First-principles data

| formula | symmetry | case | theory | remark | maximum zone-center phonon frequency (no LO-TO splitting) [cm^-1] | experimental value |
|---|---|---|---|---|---|---|
| RbKInSb | P-6m2 | - | SevenNet-l3i5 (machine-learned potential) | without LO-TO splitting | 106 | - |
| Rb2VBr5 | I4mm | - | PET-OMat-S (machine-learned potential) | without LO-TO splitting | 302 | - |
| Cu2AgSbSe4 | I-42m | - | GGA-PBEsol | without LO-TO splitting | 208 | - |
| Pt2Nb3Hf3 | Pmm2 | - | GGA-PBEsol | without LO-TO splitting | 283 | - |
| Zn4Cd4Se7Te | P3m1 | - | Stillinger-Weber (force field) | without LO-TO splitting | 320 | - |
| Ni6CoZr | P4/mmm | - | GGA-PBEsol | without LO-TO splitting | 272 | - |
| ZrGeO4 (zirconium orthogermanate) | R-3m | - | rigid-ion Morse (force field) | without LO-TO splitting | 742 | ZrGeO4 (I41/a): highest zone-centre phonon = 802 cm⁻¹ (powder, Raman spectroscopy) |
| Co3RuSc4 | P4/mmm | - | SevenNet-l3i5 (machine-learned potential) | without LO-TO splitting | 282 | - |
| K5CuAs2 | R-3m | - | GGA-PBEsol | without LO-TO splitting | 269 | - |
| GaAgMgBa | R3m | - | PET-OMAD-S (machine-learned potential) | without LO-TO splitting | 263 | - |
| InIrCa2O6 | C2/m | - | MACE-MPA-0 (machine-learned potential) | without LO-TO splitting | 648 | - |
| AlW6Nb | R-3m | - | GGA-PBEsol | without LO-TO splitting | 312 | - |
| Ni3YB2 | P6/mmm | - | GGA-PBEsol | without LO-TO splitting | 558 | - |
| MnCaF6 | Fm-3m | - | GGA-PBEsol | without LO-TO splitting | 651 | - |
| AuScBa2Se6 | Fm-3m | - | MACE-MPA-0 (machine-learned potential) | without LO-TO splitting | 222 | - |
| Ga3AlZn4Ca2 | C222 | - | PET-OMat-S (machine-learned potential) | without LO-TO splitting | 250 | - |
| LuY3Te2SeS | Pm | - | MACE-MPA-0 (machine-learned potential) | without LO-TO splitting | 283 | - |
| GaHg2AuS4 | I-42m | - | GGA-PBEsol | without LO-TO splitting | 330 | - |
| Ti8AsP3Sb4 | I4/mmm | - | HSE | without LO-TO splitting | 476 | - |
| In4Al3N6Sb | R3m | - | PET-OMAD-S (machine-learned potential) | without LO-TO splitting | 773 | - |
| Ni3Ti | Pmmn | - | GGA-PBEsol | without LO-TO splitting | 292 | - |
| Cu6AgPt | P4/mmm | - | GGA-PBEsol | without LO-TO splitting | 238 | - |
| Rh7Ir | Fm-3m | - | HSE12 | without LO-TO splitting | 248 | - |
| SrZnYTaO6 | F-43m | - | SevenNet-0 (machine-learned potential) | without LO-TO splitting | 840 | - |
| SnInSb | P6_3mc | - | MACE-MPA-0 (machine-learned potential) | without LO-TO splitting | 123 | - |
| InBiS2 | C2/c | - | MACE-MPA-0 (machine-learned potential) | without LO-TO splitting | 302 | - |
| CaP2O4 | I4/mmm | - | GGA-PBEsol | without LO-TO splitting | 1001 | - |
| Ag3BrI2 | Imm2 | - | r²SCAN | without LO-TO splitting | 127 | - |
| Nb2NiLaO7Cl | P4/mmm | - | PET-OMat-S (machine-learned potential) | without LO-TO splitting | 969 | - |
| CaC2 (calcium dicarbide) | I4/mmm | (001) plane strained biaxially by +3% | GGA-PBEsol | without LO-TO splitting | 1865 | unstrained CaC2 (I4/mmm): highest zone-centre phonon = 1864 cm⁻¹ (powder, Raman at room temperature) |
| Sn3In | I-42d | - | GGA-PBEsol | without LO-TO splitting | 145 | - |
| B5PBi2Sb2 | Imm2 | - | PET-OMAD-S (machine-learned potential) | without LO-TO splitting | 642 | - |